We ran GGA-PBEsol on a neutral Si self-interstitial in SnSiGe₂ (Pm) (24 atoms/cell) and found that its density of states within about 0.4 eV of the Fermi level is 0.162 states/eV per atom.
When YMn₆Ge₆ (P6/mmm) is calculated with TPSS, the density of states within about 0.4 eV of the Fermi level is 0.485 states/eV per atom, the spin polarisation near the Fermi level is 5.09 % and the largest spin moment on one atom is 2.075 μB. In the lab, it shows an ordered moment of 1.98 μB (for Mn, 2 K, neutron diffraction).
When perovskite CaRuO₃ is calculated with r²SCAN, the density of states within about 0.4 eV of the Fermi level is 0.313 states/eV per atom, the spin polarisation near the Fermi level is -88.30 % and the largest spin moment on one atom is 1.123 μB.
We ran optB88-vdW on LaIr₃B₂ (P6/mmm) and found that its density of states within about 0.4 eV of the Fermi level is 0.393 states/eV per atom.
When C incorporated on the N sublattice in delta′-NbN (P6₃/mmc) (1 of 18 replaced) is calculated with GGA-PBEsol, the density of states within about 0.4 eV of the Fermi level is 0.239 states/eV per atom.
When LuNi₂B₂C (I4/mmm) is calculated with GGA-PBE (remark: doubtful: the average over energy may be far from the value at the Fermi level itself, and can even change the other way), the density of states within about 0.4 eV of the Fermi level is 0.409 states/eV per atom.
We ran GGA-PBE on Hf5ZrN6 (P-6m2) and found that its density of states within about 0.4 eV of the Fermi level is 0.236 states/eV per atom.
When a neutral Hf-on-Cu antisite in MoSi2-type Hf₂Cu (biaxial ε∥ = -0.8% on (001), 27 atoms/cell) is calculated with r²SCAN, the density of states within about 0.4 eV of the Fermi level is 0.726 states/eV per atom.
When Sb incorporated on the Mo sublattice in TiMoN₂ (P6̄m2) (Sb doping level: 11.1%) is calculated with r²SCAN, the density of states within about 0.4 eV of the Fermi level is 0.320 states/eV per atom.
When a neutral S-on-Mo antisite in ZrMoS4 (P-6m2) (54-atom cell) is calculated with PBE+D3(BJ), the density of states within about 0.4 eV of the Fermi level is 0.301 states/eV per atom.
We ran AM05 on RuPtPd₄Bi₆ (R3̄) and found that its density of states within about 0.4 eV of the Fermi level is 0.559 states/eV per atom and its energy of mixing from PtPd2Bi3 and RuPd2Bi3 in the R-3c structure is -0.040 meV/atom.
We ran r²SCAN on Al₃N₂P (P3m1) and found that its density of states within about 0.4 eV of the Fermi level is 0.033 states/eV per atom.